Simulation summary

| Crystal | Symmetry | System | Theory | Remark | Result | lab value |
|---|---|---|---|---|---|---|
| CrSe₄Te₂W₂ | P3m1, no. 156 | - | r²SCAN | not the ground state; doubtful | calculated minimum vertical band gap 0.727 eV | - |
| BaCu₂GeSe₄ | I222, no. 23 | -1.5% (001) biaxial strain | HSE06 | - | calculated minimum vertical band gap 1.187 eV; ΔE vs. the undeformed cell 2.427 meV atom⁻¹; half-trace of the in-plane stress tensor (compression negative) -0.991 GPa | unstrained BaCu2GeSe4 (P3121): band gap 1.88 eV (powder) |
| ordered In₀.₅Ga₀.₂₅Al₀.₂₅P | Pm, no. 6 | uniaxial strain ∥ [010]: -3% | LDA | - | calculated minimum vertical band gap 0.806 eV | - |
| CuNO₃ | R3̄c, no. 167 | - | HSE06 | - | calculated minimum vertical band gap 2.059 eV; reciprocal of the direction-averaged inverse hole effective mass 3.294 m_e | - |
| zinc-blende BeS | F-43m | -2% biaxial strain in the (110) plane | DSH | - | calculated minimum vertical band gap 7.174 eV | - |
| In3GaAl2P6 | P3m1 | - | optB88-vdW | - | calculated minimum vertical band gap 0.832 eV | - |
| ordered HfS₁.₅Se₀.₅ | Pm, no. 6 | - | CAM-B3LYP | - | calculated minimum vertical band gap 4.398 eV | - |
| ordered SrI₀.₅Br₁.₅ | P4̄m2, no. 115 | fixed Ba₂IBr₃ cell | AM05 | - | calculated minimum vertical band gap 3.570 eV | - |
| Cd₅HgTe₆ | P31m, no. 157 | - | HSE06 | - | calculated minimum vertical band gap 1.257 eV | - |
| Na2MgZrSe4 | P2/m | - | HSE06 | - | calculated minimum vertical band gap 1.472 eV | - |
| AlPtTa | F4̄3m, no. 216 | fixed TaPtGa cell | HLE17 | - | calculated minimum vertical band gap 0.196 eV | - |
| MgHgS2 | P3m1 | - | r²SCAN | - | calculated minimum vertical band gap 0.941 eV | - |